DFT results

zinc-blende GaN (F-43m), Si<sub>N</sub> defect, substitution level 1/16 by RPBE => total spin magnetic moment of the cell 0.934 μ_B, highest spin magnetic moment among all atomic sites 0.148 μ_B
ordered Rb<sub>0.5</sub>K<sub>0.5</sub>AlF<sub>4</sub> (Cmmm), v<sub>Al</sub><sup>0</sup> defect, 24-atom supercell, referenced to the pure elements by GGA-PBEsol => E<sub>form</sub> 16.26 eV
wurtzite InP (P63mc) by r2SCAN meta-GGA => cell length a 4.170 Å, lattice parameter c 6.843 Å [measured: InP (P63mc): a = 4.142, c = 6.801 Å (nanostructure, X-ray diffraction)]
wolframite-type ScTaO4 (P2/c), (001) surface, 5.1 Å film by DFT-LDA => surface energy γ 1.56 J/m2